Computed values

ordered Ta2Se0.5S0.5 in P4mm, #99, two-dimensional (2D) nanosheet, thickness 1 layer by GGA-PBE => density of states N(E) averaged over approximately EF ± 0.2 eV 0.630 states/eV per atom
IrAl3 in P6_3/mmc, #194 by GGA-PBEsol => density of states N(E) averaged over approximately EF ± 0.2 eV 0.240 states/eV per atom
Ag3Pt(111) slab in Pm-3m, #221, 4.6-Å-thick slab by PBE+SOC (remark: doubtful) => density of states N(E) averaged over approximately EF ± 0.2 eV 0.464 states/eV per atom
Sc2PtZn(110) slab in Fm-3m, #225, 4.6-Å-thick slab by GGA-PBEsol => density of states N(E) averaged over approximately EF ± 0.2 eV 1.109 states/eV per atom
3R-niobium(IV) selenide by rev-vdW-DF2 (remark: doubtful: the k-mesh, or the interpolation on it, may be too coarse) => density of states N(E) averaged over approximately EF ± 0.2 eV 0.923 states/eV per atom
O'3-sodium nickel dioxide in C2/m, #12 by GGA-PBEsol (remark: doubtful) => density of states N(E) averaged over approximately EF ± 0.2 eV 0.204 states/eV per atom, spin polarisation near the Fermi level 91.52 %
Ti2GaSi, (010) film, about 10 Å thick (on the ordered crystal's own axes) by LDA (remark: doubtful: a missing or small moment may come from starting with too little spin, or none) => density of states N(E) averaged over approximately EF ± 0.2 eV 1.076 states/eV per atom
ordered Ta0.5Nb0.5C in P4/mmm, #123 by LDA => density of states N(E) averaged over approximately EF ± 0.2 eV 0.330 states/eV per atom, average Fermi velocity 8.760 10⁵ m/s, arithmetic mean of the Voigt and Reuss shear moduli 254.2 GPa, Young's modulus (Voigt–Reuss–Hill average) 613.7 GPa, elastic modulus C11 667.6 GPa, elastic modulus C12 263.4 GPa
CsCl-type iron rhodium by WC => density of states N(E) averaged over approximately EF ± 0.2 eV 1.017 states/eV per atom, average Fermi velocity 3.089 10⁵ m/s, spin polarisation near the Fermi level -72.71 %, highest spin magnetic moment among all atomic sites 3.158 Bohr magnetons; vs measured: ordered moment = 3 μB (CsCl structure, for Fe, neutron scattering)
2H-lanthanum(II) bromide in P6_3/mmc, #194 by PBE+D3(BJ) => density of states N(E) averaged over approximately EF ± 0.2 eV 1.441 states/eV per atom
PdNiSi2(100) slab in Pmn2_1, #31, 10.2-Å-thick slab by LDA => density of states N(E) averaged over approximately EF ± 0.2 eV 0.378 states/eV per atom
β-tin elemental silicon(001) slab, 10.5-Å-thick slab by GGA-PBEsol => density of states N(E) averaged over approximately EF ± 0.2 eV 0.338 states/eV per atom
simple cubic germanium(001) slab, 10.8-Å-thick slab by r²SCAN => density of states N(E) averaged over approximately EF ± 0.2 eV 0.446 states/eV per atom
C49 TiSi2 in Cmcm, (001) surface, 8.9 Å film by LDA (remark: doubtful) => density of states N(E) averaged over approximately EF ± 0.2 eV 0.350 states/eV per atom
ordered Mg0.5Cd0.5Ag(110) slab in Fm-3m, #225, 7.0-Å-thick slab by GGA-PBEsol (remark: doubtful) => density of states N(E) averaged over approximately EF ± 0.2 eV 0.433 states/eV per atom
ordered In0.5Al0.5As(10-10) slab in P-3m1, #164, 6.7-Å-thick slab by r²SCAN (remark: doubtful) => density of states N(E) averaged over approximately EF ± 0.2 eV 0.342 states/eV per atom
delta-titanium(II) hydride(110) slab, 14.1-Å-thick slab by GGA-PBEsol => density of states N(E) averaged over approximately EF ± 0.2 eV 0.552 states/eV per atom
δ2-molybdenum mononitride(10-10) slab, 7.5-Å-thick slab by GGA-PBE => density of states N(E) averaged over approximately EF ± 0.2 eV 0.854 states/eV per atom
Cr2PAs in Pmn21, (100) surface, 6.2 Å film by PW91 (remark: doubtful) => density of states N(E) averaged over approximately EF ± 0.2 eV 1.131 states/eV per atom
CeAl3 in Pm-3m by GGA-PBEsol (remark: doubtful) => density of states N(E) averaged over approximately EF ± 0.2 eV 1.640 states/eV per atom, average Fermi velocity 1.894 10⁵ m/s
ScNbSiGe(010) slab in Pmc2_1, #26, 10.4-Å-thick slab by GGA-PBEsol => density of states N(E) averaged over approximately EF ± 0.2 eV 0.740 states/eV per atom
S-MgCuAl2(001) slab, 7.0-Å-thick slab by r²SCAN => density of states N(E) averaged over approximately EF ± 0.2 eV 0.371 states/eV per atom
ordered Hf0.5Ti0.5Si(010) slab in Pmn2_1, #31, 19.9-Å-thick slab by GGA-PBEsol => density of states N(E) averaged over approximately EF ± 0.2 eV 0.456 states/eV per atom
NiSi in Pmmn, (010) surface, 16.3 Å film by WC => density of states N(E) averaged over approximately EF ± 0.2 eV 0.301 states/eV per atom